Calculated properties

Q: What does HSE06@PBE give for As1 F6 Sb1 (Pm)?
A: The theoretical largest energy gap near the Fermi level is 5.932 eV and the theoretical HOMO-LUMO energy gap ΔEHL is 5.932 eV.

Q: What does PBEsol give for substitutional O on the F site (O_F) in As1 Ba1 F1 Zn1 (P4/nmm) (12.5% O substitution)?
A: The theoretical largest energy gap near the Fermi level is 0.358 eV and the theoretical HOMO-LUMO energy gap ΔEHL is 0.000 eV.

Task: estimate the r2SCAN+rVV10 result for a neutral B antisite on the P site (B_P) in Al1 B1 N1 P1 (P-6m2) ((0001) biaxial strain ε = +1.5% (indexed on the ordered crystal's axes), 48 atoms per cell).
Answer: theoretical largest energy gap near the Fermi level 0.526 eV and theoretical HOMO-LUMO energy gap ΔEHL 0.208 eV

Q: What does BLYP give for a neutral Li antisite on the Ti site (Li_Ti) in natisite-type Li2TiSiO5 (periodic cell with 36 atoms)?
A: The theoretical largest energy gap near the Fermi level is 3.041 eV and the theoretical HOMO-LUMO energy gap ΔEHL is 0.034 eV.

Q: What does r2SCAN+D3(BJ) give for a neutral Mg vacancy defect (Vac_Mg) (site 1 of 2) in ordered Mg2Ge0.5Si0.5O4 (P3m1) (periodic cell with 28 atoms)?
A: The theoretical largest energy gap near the Fermi level is 4.327 eV and the theoretical HOMO-LUMO energy gap ΔEHL is 0.000 eV.

Task: estimate the r2SCAN result for substitutional Te on the Se site (Te_Se) in a sheet of Ga1 Se1 (1/18 substitution).
Answer: theoretical largest energy gap near the Fermi level 2.389 eV and theoretical HOMO-LUMO energy gap ΔEHL 2.389 eV

Task: estimate the LDA result for a neutral N vacancy defect (Vac_N) in chalcopyrite MgSiN2 (periodic cell with 32 atoms) (remark: doubtful: the moment doesn't fit the electron count, so bands are partly filled on this k-mesh).
Answer: theoretical largest energy gap near the Fermi level 2.031 eV and theoretical HOMO-LUMO energy gap ΔEHL 0.000 eV
In experiments on undoped MgSiN2 (wurtzite-type superstructure, orthorhombic, Pna21), the band gap is 5.6 eV (powder, X-ray absorption and emission spectroscopy).

Task: estimate the r2SCAN result for a neutral F vacancy defect (Vac_F) in matlockite-type BaFCl (periodic cell with 24 atoms).
Answer: theoretical largest energy gap near the Fermi level 4.582 eV and theoretical HOMO-LUMO energy gap ΔEHL 0.808 eV

Q: What does PBEsol give for a neutral Se vacancy defect (Vac_Se) in Mg1 Se2 Sr1 (R-3m) (in-plane biaxial strain of -1.5%, (0001) orientation (pseudocubic {111}), 28-atom simulation cell) (remark: doubtful)?
A: The theoretical largest energy gap near the Fermi level is 1.133 eV.

Task: estimate the r2SCAN result for La2Y2Lu2O9 (P3m1).
Answer: theoretical largest energy gap near the Fermi level 4.079 eV and theoretical HOMO-LUMO energy gap ΔEHL 4.079 eV

Q: What does PBE give for Al5 As5 Ga1 P1 (Pm)?
A: The theoretical largest energy gap near the Fermi level is 1.355 eV and the theoretical HOMO-LUMO energy gap ΔEHL is 1.355 eV.

Q: What does HSE06 give for substitutional Zr on the Sn site (Zr_Sn) in Hf1 S2 Se2 Sn1 (P3m1) (1/4 substitution)?
A: The theoretical largest energy gap near the Fermi level is 0.816 eV and the theoretical HOMO-LUMO energy gap ΔEHL is 0.816 eV.

Task: estimate the r2SCAN result for ordered W0.75Mo0.25Se2 (P-6m2).
Answer: theoretical largest energy gap near the Fermi level 1.024 eV and theoretical HOMO-LUMO energy gap ΔEHL 1.024 eV

Q: What does PBE give for In2GeSiO7 (Cm)?
A: The theoretical largest energy gap near the Fermi level is 2.438 eV and the theoretical HOMO-LUMO energy gap ΔEHL is 2.438 eV.

Task: estimate the HSEsol result for a neutral S vacancy defect (Vac_S) (site 3 of 6) in ordered Hg0.125Zn0.875S0.75Te0.25 (P3m1) (periodic cell with 48 atoms).
Answer: theoretical largest energy gap near the Fermi level 0.493 eV and theoretical HOMO-LUMO energy gap ΔEHL 0.493 eV

Q: What does PBE0 give for a neutral Cr vacancy in ZnCr2O4 (Fd-3m) (28-atom cell) (remark: not the ground state)?
A: The theoretical largest energy gap near the Fermi level is 1.629 eV, the theoretical HOMO-LUMO energy gap ΔEHL is 1.046 eV, the net μ_spin per cell is 18 μ_B and the largest on-site spin moment is 2.905 μ_B.

Q: What does PBE give for substitutional Ga on the Si site (Ga_Si) (site 2 of 2) in ordered Sn0.5GeSi1.5N4 (C2) (1/6 substitution)?
A: The theoretical largest energy gap near the Fermi level is 1.870 eV and the theoretical HOMO-LUMO energy gap ΔEHL is 0.000 eV.

Task: estimate the PBEsol result for substitutional S on the N site (S_N) (next to 2 Ge and 2 Si) in ordered Ge1.5Si1.5N4 (R-3m) (1/16 substitution).
Answer: theoretical largest energy gap near the Fermi level 0.648 eV and theoretical HOMO-LUMO energy gap ΔEHL 0.000 eV

Task: estimate the rev-vdW-DF2 result for a neutral Mg vacancy defect (Vac_Mg) (site 1 of 3) in Mg1 O2 Pb1 (P4mm) (periodic cell with 24 atoms).
Answer: theoretical largest energy gap near the Fermi level 1.353 eV and theoretical HOMO-LUMO energy gap ΔEHL 0.000 eV

Task: estimate the HSE03 result for a 2D sheet of ordered In0.5Ga0.5Se.
Answer: theoretical largest energy gap near the Fermi level 2.158 eV and theoretical HOMO-LUMO energy gap ΔEHL 2.158 eV

Task: estimate the PBE result for Al1 Cd1 In1 Te4 (I-4).
Answer: theoretical largest energy gap near the Fermi level 1.244 eV and theoretical HOMO-LUMO energy gap ΔEHL 1.244 eV

Task: estimate the PBEsol result for substitutional Ge on the Ga site (Ge_Ga) (site 2 of 2) in Al3 Ga2 In1 P6 (Pm) (1/4 substitution).
Answer: theoretical largest energy gap near the Fermi level 1.154 eV and theoretical HOMO-LUMO energy gap ΔEHL 0.000 eV

Q: What does rVV10 give for a neutral Si vacancy defect (Vac_Si) (site 2 of 5) in ordered Ge0.5Si2.5N4 (Pm) (periodic cell with 28 atoms)?
A: The theoretical largest energy gap near the Fermi level is 3.157 eV and the theoretical HOMO-LUMO energy gap ΔEHL is 0.000 eV.

Task: estimate the PBEsol+D3(BJ) result for ordered Cd0.5Mg0.5S0.75Se0.25 (Pmm2).
Answer: theoretical largest energy gap near the Fermi level 1.818 eV and theoretical HOMO-LUMO energy gap ΔEHL 1.818 eV